{"compound": "Mg3CuAl3Ge2", "space_group": "P-62m", "method": "r²SCAN", "volume [Å³/atom]": 17}
{"compound": "monoclinic Pb₃GeSi₄C₄Sn₄", "space_group": "C2", "method": "GGA-PBEsol", "remark": "doubtful: it relaxed to a cell whose proportions differ from the given one's by over 8%", "volume [Å³/atom]": 20}
{"compound": "hexagonal BaRh₂In", "space_group": "P6₃/mmc", "method": "PET-OMat-S (machine-learned potential)", "volume [Å³/atom]": 27}
{"compound": "monoclinic ordered Cu₂ZrTe₀.₅S₂.₅", "space_group": "Cm", "method": "r²SCAN", "volume [Å³/atom]": 20}
{"compound": "orthorhombic Fe₆Co₂PdPtNi₆", "space_group": "Fmm2", "method": "GGA-PBEsol", "volume [Å³/atom]": 11}
{"compound": "tetragonal CsVN₂", "space_group": "I4₁/amd", "method": "HSE", "volume [Å³/atom]": 18}
{"compound": "Nb2MnIr3", "space_group": "P2/m", "method": "GGA-PBEsol", "remark": "doubtful: it relaxed to a cell whose proportions differ from the given one's by over 8%", "volume [Å³/atom]": 15}
{"compound": "tetragonal Na₄UO₅", "space_group": "I4/m", "method": "HSE", "volume [Å³/atom]": 13}
{"compound": "tetragonal YOs₂Si₂", "space_group": "I4/mmm", "method": "GGA-PBEsol", "volume [Å³/atom]": 16}
{"compound": "Y3Cu2Al", "space_group": "P4/mmm", "method": "r²SCAN+D3(BJ)-ATM", "volume [Å³/atom]": 21}
{"compound": "monoclinic ordered Hf₀.₄Zr₀.₆S₁.₄Se₀.₆", "space_group": "Cm", "method": "rVV10", "volume [Å³/atom]": 24}
{"compound": "NbW3Mo6", "space_group": "P21/m", "method": "SevenNet-l3i5 (machine-learned potential)", "volume [Å³/atom]": 16}
{"compound": "monoclinic LaRhSi₂", "space_group": "P2₁/m", "method": "GGA-PBEsol", "volume [Å³/atom]": 19}
{"compound": "tetragonal Cs₂TcBr₄I₂", "space_group": "I4/mmm", "method": "GGA-PBEsol", "volume [Å³/atom]": 34}
{"compound": "orthorhombic ordered Cs₂La₂Bi₂Se₀.₅S₀.₅", "space_group": "Cmmm", "method": "r²SCAN", "volume [Å³/atom]": 45}
{"compound": "hexagonal ordered Sn₀.₅Si₀.₅O₂", "space_group": "P6₃", "method": "r²SCAN", "volume [Å³/atom]": 19}
{"compound": "monoclinic Zr₄Ti₄CuAg₃", "space_group": "Cm", "method": "GGA-PBEsol", "volume [Å³/atom]": 18}
{"compound": "CsRbMnI6", "space_group": "F-43m", "method": "AM05+U", "volume [Å³/atom]": 41}
{"compound": "monoclinic MgPdAuZn₅", "space_group": "C2/m", "method": "PET-MAD-S 1.6 (machine-learned potential)", "volume [Å³/atom]": 16}
{"compound": "orthorhombic RhPt₃", "space_group": "Fmmm", "method": "r²SCAN+SOC", "volume [Å³/atom]": 15}
{"compound": "tetragonal ZnWO₄", "space_group": "I4₁/a", "method": "PET-OMat-S (machine-learned potential)", "volume [Å³/atom]": 12, "measured": "ZnWO4 (P2/c): volume = 11.07 Å³/atom (293 K, diffraction)"}
{"compound": "TiIrGe", "space_group": "P-62m", "method": "r²SCAN", "volume [Å³/atom]": 15}
{"compound": "monoclinic FrNa₂LiCu₂P₂", "space_group": "C2/m", "method": "PET-MAD-S 1.6 (machine-learned potential)", "volume [Å³/atom]": 25}
{"compound": "Mg3Zn3S5Se", "space_group": "P1", "method": "MACE-MPA-0 (machine-learned potential)", "volume [Å³/atom]": 22}
{"compound": "orthorhombic Y₂GaTe", "space_group": "Cmcm", "method": "r²SCAN", "volume [Å³/atom]": 27}
{"compound": "monoclinic Ru₂Rh₂Co₅Pt", "space_group": "C2/m", "method": "GGA-PBEsol", "volume [Å³/atom]": 12}
{"compound": "monoclinic RbNaCdO₂", "space_group": "C2/c", "method": "HSE", "volume [Å³/atom]": 18}
{"compound": "tetragonal MoO₂", "method": "SevenNet-l3i5 (machine-learned potential)", "volume [Å³/atom]": 12, "measured": "volume = 11.02 Å³/atom (diffraction)"}
{"compound": "trigonal Cu₂SnP₂", "space_group": "P3̄m1", "method": "MACE-MPA-0 (machine-learned potential)", "volume [Å³/atom]": 17}
{"compound": "L12-ordered Au₃Cu", "method": "r²SCAN", "volume [Å³/atom]": 16, "measured": "volume = 15.58 Å³/atom (diffraction)"}
{"compound": "tetragonal CoPdNi₂", "space_group": "I4̄m2", "method": "EAM (force field)", "volume [Å³/atom]": 12}
{"compound": "CaMg2S3", "space_group": "P-3m1", "method": "r²SCAN", "volume [Å³/atom]": 19}